Bi2Ni2Pr [P4/nmm]
functional: DFT-r2SCAN
equilibrium crystal shape (ECS) elongation: 1.14
particle flatness (Wulff model): 1
Wulff area fraction of the main facet family: 42 %
area-averaged γ of the equilibrium crystal shape (ECS): 0.71 J m⁻²
formation energy at a particle size of 5 nm: -0.249 eV atom⁻¹
equilibrium morphology sphericity: 0.96

BiLiK2 [P63/mmc]
functional: HSE06+D3
calculated band gap: 0.78 eV

C-face 3C-SiC(111) with 1/3 ML each of CN, F and P under +1% strain
functional: DFT-PBEsol
surface grafting energy: 0.505 eV per site

tetradymite-type Bi2Te2Se [R-3m]
functional: DFT-HSE06
calculated band gap: 0.76 eV
experimental value: band gap = 0.3 eV

B2 IrLu
functional: DFT-PBE
net magnetic moment μ: 0.00 Bohr magnetons per atom

BiMg2BaSb [P3m1]
functional: DFT-HSE06
E_f: -0.85 eV atom⁻¹

molybdenum dinitride [I-42d]
functional: r2SCAN+rVV10
E_f: -0.07 eV atom⁻¹

Ca2PO4I [Pbcm]
functional: DFT-r2SCAN
E_f: -2.87 eV atom⁻¹

GeOF2 [P21/c]
functional: r2SCAN+rVV10
average volume per atom: 10.6 A^3/atom

CrAg2O2 [P-3m1]
functional: DFT-r2SCAN
calculated band gap: 0.00 eV

RuCO3 [R-3c]
functional: DFT-r2SCAN
average volume per atom: 9.3 A^3/atom

Cd ZIF with F at position 2 and Cl at 4 and 5
functional: our DFT code (rVV10)
εs: 2.26
ρ_calc: 1.39 g/cm3
maximum inscribed sphere diameter: 9.68 Å

lanthanum [P6/mmm], (20-21) slab
functional: DFT-PBE
specific surface energy: 0.76 J m⁻²

HO-Si-NH-Si-OCH3 dimer configuration (strain ε = −1%)
functional: DFT-PBE
energy cost of strain and steric crowding: -0.19 eV per dimer
ionisation potential: 3.78 eV

cubic strontium fluoride [Fm-3m]
functional: r2SCAN+rVV10
E_f: -4.28 eV atom⁻¹
experimental value: formation enthalpy = -1217 kJ/mol (298.15 K)

Zn2CO4 [Pnma]
functional: DFT-r2SCAN
E_f: -1.43 eV atom⁻¹

B-related defect in silicon (1 B plus 1 Si added, geometry 382817)
functional: DFT-r2SCAN
E − E_start: -0.65 eV

rutile titanium dioxide, (110) slab
functional: band alignment in G0W0 (on r2SCAN's bands)
ionization energy (G0W0): 8.16 eV
EA (G0W0, most stable surface): 4.77 eV
experimental value: ionisation energy = 8 eV ((110) face); TiO2 (rutile, P42/mnm): electron affinity = 4 eV (single crystal, derived from Au barrier height, assuming effective mass 9 m0, Au Schottky barrier)

GaAs:Si ([Si] = 4×10¹⁴ cm⁻³, ε = +0.3%)
functional: VASP (r2SCAN)
dopant binding energy EB: 25.6 meV
root-mean-square radius: 3.83 nm
freezeout temperature: 49.5 K

Al6Sm2H [Amm2]
functional: DFT-r2SCAN
crystal density: 4.69 g/cm3
DOS at EF: 0.141 per eV per atom

K3TaS4 [Pnma]
functional: DFT-HSE06
calculated Eg (direct): 3.73 eV

RhSr [P63/mmc]
functional: DFT-r2SCAN
average volume per atom: 27.3 A^3/atom

Zr2ThCaSb2 [Pmma]
functional: r2SCAN+rVV10
E_f: -0.80 eV atom⁻¹

Ca3SrO4 [I4/mmm]
functional: DFT-r2SCAN
high-frequency dielectric constant ε∞ (r2SCAN): 3.53

AlSrH4I [P4/n]
functional: PBEsol ΔSCF, scaled to measurement
estimated lowest 4f→5d absorption energy of Ce³⁺: 3.12 eV

Sc2ThCaSi2 [P4/nmm]
functional: DFT-PBEsol
crystal density: 4.95 g/cm3
DOS at EF: 0.82 per eV per atom

Rh5Ba2B4 [Fmmm]
functional: DFT-r2SCAN
average volume per atom: 15.1 A^3/atom

Al4La3BaGe2 [Amm2], (001) slab
functional: PET-MAD (on structures that it relaxed, not DFT)
MLIP activation barrier Ea for NH3 dissociation from the gas phase at MLIP-optimized geometries: 0.00 eV
dissociation barrier of adsorbed NH3 (MLIP, on MLIP-relaxed structures): 0.74 eV

NiRuGe2 [P21]
functional: DFT-r2SCAN
calculated band gap: 0.00 eV

Nb5P4 [I4/m]
functional: DFT-r2SCAN
average volume per atom: 17.9 A^3/atom

PdLi2Cl6 [Pnnm]
functional: HSE06+D3
calculated Eg (direct): 2.82 eV
crystal density: 3.08 g/cm3
E_compound − E_competing phases: 23 meV/atom

ZnTe, doped with 10^17.4 cm⁻³ P, grown at 930 °C with anion share 0.5 and 10^0 bar of hydrogen, annealed at 400 °C
functional: HSE (33% exact exchange) defect energies in mass action
remark: in holes, at the solubility limit
log10 of the maximum achievable doping in cm⁻³: 19.14